DFT results

| crystal | symmetry | method | V/N [Å3/atom] | observed |
|---|---|---|---|---|
| As₄GeMg₂Si | I4̄ | DFT (LDA) | 23.4 | - |
| STa | P6̄m2 | DFT-PBE | 15.5 | - |
| Al₂CaSi₂ | P3̄m1 | DFT-PBEsol | 20.6 | volume 21.11 Å³/atom (diffraction) |
| ClPPbSn | P2/m | DFT (LDA) | 25.4 | - |
| CHfN₂Ti₂ | I4/mmm | DFT-PBE | 10.7 | - |
| SnGeSi6O16 | C2/m | SevenNet-l3i5 (machine-learned potential) | 8.7 | - |
| Pt₂Se₃Te | P3m1 | PBE+D3(BJ) | 20.7 | - |
| Ag₂Al₅Cu₃ | C2/m | DFT-PBE | 15.6 | - |
| LiAgS | F-43m | SevenNet-0 (machine-learned potential) | 18.5 | - |
| LaB2O4Cl | P-1 | DFT-PBEsol | 13.3 | volume 13.53 Å³/atom (diffraction) |
| TeSe | C2 | DFT-PBE | 31.4 | - |
| Si₃Sn₅ | P4̄3m | DFT-PBE | 30.0 | - |
| HfPdSi | Pnma | DFT-PBE | 16.3 | volume 16.05 Å³/atom (diffraction) |
| AsP₃Ta₄ | C2 | PET-OMat-S (machine-learned potential) | 16.3 | - |
| H₂Li₂O₅Se | P2₁ | PBE+D3 | 11.1 | volume 11.30 Å³/atom (293 K, diffraction) |
| zinc-blende GaN | - | DFT-PBE | 11.8 | GaN (P63mc): volume 11.52 Å³/atom (diffraction) |
| N₂OTiZr | Cc | DFT-PBE | 11.8 | - |
| BiCuOTe | P4/nmm | DFT-PBEsol | 19.0 | - |
| rock-salt MgS | Fm-3m | DFT (LDA) | 17.3 | volume 17.61 Å³/atom (diffraction) |
| CaO₆SrTi₂ | Fm3̄m | AM05+U | 11.8 | - |
| α-OSn | P4/nmm | PBE+D3(BJ) | 17.5 | volume 18.13 Å³/atom (296 K, diffraction) |
| Fe₃Ni₄Pt | I4/mmm | EAM (force field) | 11.2 | - |
| AlCNbTi | P3̄m1 | DFT-PBEsol | 14.0 | - |
| CuNiO₄ | Imma | DFT-PBEsol | 10.6 | - |
| CdHgSTe | R3m | PBE+D3 | 30.6 | - |
| baddeleyite-type NNbO | P2₁/c | SevenNet-l3i5 (machine-learned potential) | 11.1 | volume 10.65 Å³/atom (diffraction) |
| Hg₃SSeTe₂Zn | Cm | DFT-r2SCAN | 29.6 | - |
| AgBr₄Cu₃ | P4̄3m | vdW-DF-cx | 24.4 | - |
| Cd3Hg2STe4 | Cm | PET-MAD-S 1.6 (machine-learned potential) | 33.2 | - |
| CaCrO₄ | I4₁/amd | DFT-PBE | 14.1 | volume 13.89 Å³/atom (diffraction) |
| Ag₄BrCl₃ | P4̄3m | GFN1-xTB (tight binding) | 28.7 | - |
| Al2PAs | P3m1 | SCAN | 21.6 | - |